DFT results

Compound, Symmetry, Case, Theory, Result, experiment
AuTa₃O₈, Ibam, -, DFT-r2SCAN, heat of formation -2.65 eV/atom, -
Al₂CN, P-4m2, -, DFT-r2SCAN, volume per atom 11.3 Å3/atom, -
anatase titanium dioxide, -, -, DFT-HSE06, net magnetic moment μ 0.00 μ_B/atom, -
(110) TiTaCN surface, P4/mmm, -, DFT-r2SCAN, γ_surf 1.58 J/m2, -
tetragonal germanium dioxide, -, carriers: electrons, "a model fitted to full electron-phonon transport (PBEsol, on bands fitted to HSE06's)", "n-type PF_max (averaged over directions, model fitted to full electron-phonon matrix elements) 6.0 μW/(cm K²)", -
CsCl-type ruthenium aluminide, -, -, DFT-r2SCAN, shear modulus 117 GPa; elastic modulus 299 GPa, "shear modulus 106 GPa (polycrystal, experimental column of Table 8), Young's modulus 267 GPa (B2)"
Li2CuVS4, Pma2, -, DFT-HSE06, calculated energy gap 2.30 eV, -
GaAlSb2, I-42d, -, DFT-r2SCAN, bulk modulus 55 GPa, -
(110) CoNiBe₂ surface, Fm-3m, no spin, DFT-r2SCAN, work function 5.03 eV, -
NaSr3CBr3, I4132, -, DFT-r2SCAN, heat of formation -1.31 eV/atom, -
Y₄Pd₃Al, Pmm2, -, "Meep, on r²SCAN", extinction ratio of the wire grid at 365 nm 19.8 dB; transmission of the wire grid at 365 nm 64 %, -
TbPoF, P2₁3, -, DFT-r2SCAN, shear modulus 20 GPa; elastic modulus 54 GPa, -
CaNb₂CN₂, P-3m1, -, DFT-r2SCAN, energy above the lowest-energy combination of other phases -18 meV per atom; density of states at the Fermi level 0.18 per eV per atom, -
LaCu2O4, C2/m, temperature: 300, DFT-HSE06, "relative weight of the four-phonon channel in the scattering of phonons that carry heat, from HSE06-based Boltzmann transport at 300 K 5.4 %; HSE06 BTE mean free path Λ50 at 50% thermal conductivity accumulation at 300 K 18.9 nm", -
Zn3MoN4, Pmn21, -, DFT-r2SCAN, density 5.97 g/cm^3; energy above the lowest-energy combination of other phases -128 meV per atom; cohesive energy Ec 4.01 eV/atom, -
Ge₄Se₃S, R3m, -, r²SCAN+rVV10, shear modulus 27 GPa; elastic modulus 66 GPa, -